DFT results

GGA-PBE gives Ag3NaI4 [#215] an electron effective mass of 0.22 m_0. GGA-PBEsol gives Ga5AlN6 [R3] (-1.6% biaxial strain in the (0001) plane) a volume per atom of 10.9 Å3/atom. GGA-PBE predicts that Au2NiAg [F-43m] (on the lattice of Cu2NiAg) has a N(E) within ~0.2 eV of EF of 0.385 states/eV per atom, an average electron speed at the Fermi level of 7.402 10⁵ m/s and a maximum spin magnetic moment on a single atom of 0.000 μ_B. optB88-vdW gives Ti6CN5 [C2/m] a N(E) within ~0.4 eV of EF of 0.363 states/eV per atom. revPBE gives PdIrSi [Amm2] (remark: doubtful: it includes the strain energy of another functional's geometry) a formation energy per atom of -0.44 eV atom⁻¹. GGA-PBE predicts that B2 CoAl has a theoretical density of 6.117 g cm⁻³, a mean distance to the closest neighbouring atom of 2.474 Å, a unit-cell edge length a of 2.857 Å and a mean bond length between the Al site and its 8 nearest neighbours of 2.474 Å. Experiment gives CoAl (Pm-3m) a density of 6.04 g/cm³ (cubic, theoretical density) and a = 2.88 Å (β, B2, CsCl type, phase in Co-Al-W alloys). GGA-PBEsol predicts that NbCrS2O10 [#75] has a volume per atom of 11.3 Å3/atom. PBE+D3(BJ) gives ordered GaTe0.25Se0.5S0.25 [#156] (under biaxial strain of -3.6% in the (0001) plane, other dimensions fixed) a theoretical lowest direct bandgap of 0.522 eV. PBE+D3(BJ) gives ordered Cu2Sb0.5As0.5 [#99] a N(E) within ~0.2 eV of EF of 0.339 states/eV per atom. r²SCAN predicts that ordered Sr0.5Ca0.5HfO3 [#121] (under biaxial strain of -1.2% in the (001) plane) has an electron effective mass of 0.87 m_0. r2SCAN+D3(BJ) gives HfS2 [#164] (constrained to the HfSe2 lattice) an electron effective mass of 0.76 m_0. PBE0@PBE predicts that PbSi2C3 [#44] ([010] axis strained uniaxially by +2.4%) has a theoretical band gap Eg of 1.91 eV. PET-OMat-S (machine-learned potential) predicts that Pb3SnC2Ge2 [#156] has a formation energy per atom of 0.91 eV atom⁻¹. GGA-PBEsol gives Ni2PtMn [#65] (remark: not the ground state) a volume per atom of 12.3 Å3/atom. PET-MAD-S 1.6 (machine-learned potential) predicts that MgAl3B8 [Pmmm] (+3.6% biaxial strain in the (001) plane, other dimensions held) has a lowest zone-centre optic mode frequency (negative when imaginary) of 183.7 1/cm. HSE predicts that an atomically thin sheet of ordered InGa0.5Al0.5Se3 (isotropic in-plane strain of +3%) has an E_vac − E_VBM of 6.13 eV. AM05 gives AgIn2 [Fm-3m] a formation energy per atom of 0.01 eV atom⁻¹. HSE06@PBE predicts that ordered KSn0.5Ge0.5Br3 [#6] has a theoretical band gap Eg of 3.40 eV. GGA-PBEsol predicts that AgLaO2 [#166] (pressure: 5 GPa) (remark: doubtful) has a linear birefringence (e-ray index minus o-ray index) of -0.099. r²SCAN gives famatinite Cu3SbS4 [#121] (under biaxial strain of +1% in the (001) plane) an out-of-plane strain normal to (001) of -1.328 %. GGA-PBEsol predicts that Nb5MoC3O3 [P3m1] (on the lattice of Nb5MoC3N3) has a N(E) within ~0.4 eV of EF of 0.481 states/eV per atom. GGA-PBE gives TiTaO4 [Pnc2] a N(E) within ~0.4 eV of EF of 0.490 states/eV per atom, a spin polarisation of the electronic states near the Fermi level of 68.96 % and a maximum spin magnetic moment on a single atom of 0.676 μ_B. GGA-PBEsol gives cubic TiCaO3 (remark: without LO-TO splitting) an ω_max(Γ) of 588 1/cm. PW91 gives AuSn2 [Fm-3m] a volume per atom of 26.2 Å3/atom. When AuSn2 (Pbca) is measured, the volume is 23.88 Å³/atom (diffraction).